First-principles data

At the HSE06 level, zincblende magnesium monosulfide (temperature: 300) shows a lattice thermal conductivity along the most conductive direction at 300 K from the Boltzmann transport equation with HSE06 of 42.34 W/(m·K), an orientation-averaged phonon thermal conductivity at 300 K excluding phonon-isotope scattering (BTE with the HSE06 hybrid functional) of 44.90 W/(m·K), a proportion of heat-carrying phonon scattering due to 4-phonon interactions at 300 K (Peierls-Boltzmann equation, HSE06 hybrid functional) of 11.8 %, a Λ at κ_cum/κL = 0.5 (HSE06 phonon BTE, 300 K) of 65.1 nm, an a-axis lattice thermal conductivity at 300 K (BTE, HSE06) of 42.34 W/(m·K) and a b-axis lattice thermal conductivity at 300 K (HSE06, phonon BTE) of 42.34 W/(m·K). According to r²SCAN+U, HfMoO4 (space group C2/m) has an E_form of -2.92 eV per atom. At the Boltzmann equation in PET-MAD, on a structure that the potential relaxed and DFT didn't level, sodium cuprate(III) (NaCuO2) (space group Cmcm, no. 63) (temperature: 300) shows an average phonon thermal conductivity at 300 K from Boltzmann transport with an ML potential of 8.82 W/(m·K), a κph at 300 K along the most thermally conductive direction, from the BTE using a machine learning potential (MLP) of 18.33 W/(m·K), a smallest principal value of the MLIP-based BTE lattice thermal conductivity tensor at 300 K of 3.87 W/(m·K), a κph anisotropy ratio (max/min, 300 K, MLFF + BTE) of 4.74, an average lattice thermal conductivity without isotope scattering at 300 K from the Boltzmann transport equation with a machine-learned interatomic potential of 8.90 W/(m·K) and a mean relative phonon linewidth at 300 K (BTE, machine-learning potential) of 2.40 %. At the HSE06 level, Ca2Hf5O12 (space group P-1) shows a net magnetization of 0.00 Bohr magnetons per atom. According to r2SCAN, MgTi2Ta2N5 (space group R-3m, no. 166) has a bulk modulus B0 of 284 GPa. According to r²SCAN+rVV10, Cu3Au-type ZrIr3 has a V/N of 15.3 Å³/atom. Measurements on ZrIr3 (Pm-3m) find a volume of 15.33 Å³/atom (diffraction). At the PBEsol, with the gap widened to HSE06's level, AgMgBeAlTe4 (space group I-4, no. 82) (carriers: holes) shows a high-frequency dielectric constant with the band gap corrected to the HSE06 value of 6.7 and an ε_static (Eg widened to the HSE06 value) of 8.8. According to r2SCAN, Na15Sc2Se3 (space group R-3m) has a net magnetization of 0.00 Bohr magnetons per atom. At the derived from displacements and Berry phases for the dielectric response (r²SCAN) level, YWMoO6 (space group P312, no. 149) shows a lowest polar phonon frequency of 109 cm⁻¹. According to r²SCAN+rVV10, beryllium silicon nitride (BeSiN2) (space group Pca2_1, no. 29) has a shear modulus G of 189 GPa and an E-modulus of 449 GPa. According to r2SCAN, a (10-14) slab of Zr3ON (space group R-3, no. 148) has a workfunction of 2.86 eV. According to r2SCAN, LiTi6N8 (space group Fm-3m, no. 225) has an E_form of -1.55 eV per atom. At the r2SCAN level, kesterite AZTS shows a V/N of 23.0 Å³/atom. At the optB86b-vdW level, Po2Te (space group P3_112, no. 151) shows a V/N of 35.8 Å³/atom. At the anisotropic Eliashberg theory in r²SCAN level, Zr2Nb3C4O (space group R-3m, no. 166) shows an anisotropic Migdal–Eliashberg critical temperature Tc calculated with r²SCAN of 16.6 K. At the r²SCAN+rVV10 level, Sr4BiSbTe (space group I212121) shows a shear modulus G of 22 GPa and an E-modulus of 55 GPa.